Calculated properties

| formula | space group | system | expt. | method | result |
|---|---|---|---|---|---|
| Pb3CdSnTe5 | R3m | -0.8% biaxial strain in the (0001) plane | - | r²SCAN | computed direct gap E$_{g}$,dir 0.871 eV |
| ordered InP$_{0.5}$As$_{0.5}$ | Pm | - | - | PET-MAD-S 1.6 (machine-learned potential) | E$_{f}$ -0.38 eV atom⁻¹ |
| HgZnSn$_{2}$Sb$_{4}$ | Fmm2 | - | - | r²SCAN | theoretical density 6.196 g cm⁻³; mean nearest-neighbour distance 2.711 Å |
| LaCoH$_{5}$ | Immm | under 4 GPa pressure | - | r²SCAN | unit cell dimension a 3.760 Å; unit-cell parameter b 4.769 Å; unit-cell parameter c 6.593 Å; theoretical density 5.699 g cm⁻³; mean nearest-neighbour distance 1.706 Å; shortest H–neighbor distance in the first coordination shell 1.536 Å |
| Ca$_{2}$AgSbS$_{4}$ | Imma | ordered, space group Imma, 62% unlike pairs | - | r²SCAN | cell volume per atom 22.1 Å3/atom |
| C11H8BrN3O | P-1 | at 3 GPa | C11H8BrN3O (P-1) at ambient pressure: volume = 10.68 Å³/atom (120 K, diffraction) | HSE06+D3 | cell volume per atom 9.2 Å3/atom |
| VTaCTe$_{2}$ | P3m1 | in the VTaCSe$_{2}$ lattice | - | r2SCAN+D3(BJ) | DOS near E$_{F}$ (about ±0.2 eV) 0.324 states/eV per atom |
| Sc$_{4}$IrCu$_{3}$ | I4/mmm | ordered, space group I4/mmm, 50% unlike pairs | - | HISS | computed VBM–CBM gap 0.00 eV |
| V$_{4}$FeS$_{4}$ | I4/m | - | - | PBEsol | E$_{f}$ -0.96 eV atom⁻¹ |
| HgBH$_{5}$ | C2/c | - | - | B3PW91 | computed VBM–CBM gap 1.87 eV |
| Te$_{2}$PtS$_{6}$ | C2/m | ε_[010] = -0.75%, uniaxial | - | HSE06+D3 | distance from platinum to the furthest atom in its first coordination sphere 2.367 Å; average transverse strain 0.227 % |
| HfV$_{3}$O$_{6}$ | R-3 | -0.8% biaxial strain parallel to (0001) | - | PET-MAD-S 1.6 (machine-learned potential) | ΔE vs. the undeformed cell 1.334 meV/atom; average of the two in-plane principal stresses (tension taken as positive) -2.202 GPa |
| UCo2Si2 | Fmmm | - | - | PET-OMat-S (machine-learned potential) | cell volume per atom 14.4 Å3/atom |
| ZnTa2O6 | P42/mnm | +1.5% biaxial strain in the (100) plane, other dimensions held | - | r²SCAN | absorption edge at α = 10 μm⁻¹ 3.856 eV; reflectance R at λ = 589 nm 16.64 %; index of refraction at 589 nm 2.378; extinction coefficient at 589 nm 0.000; index of refraction at 193 nm 1.780; extinction coefficient at 193 nm 1.517 |
| fcc Rh | - | +1% biaxial strain parallel to (110) | - | MEAM (force field) | ΔE vs. the undeformed cell 4.708 meV/atom; average of the two in-plane principal stresses (tension taken as positive) 5.418 GPa |
| K$_{2}$CP$_{2}$ | I4/mmm | - | - | r²SCAN | average electron effective mass 0.91 mₑ |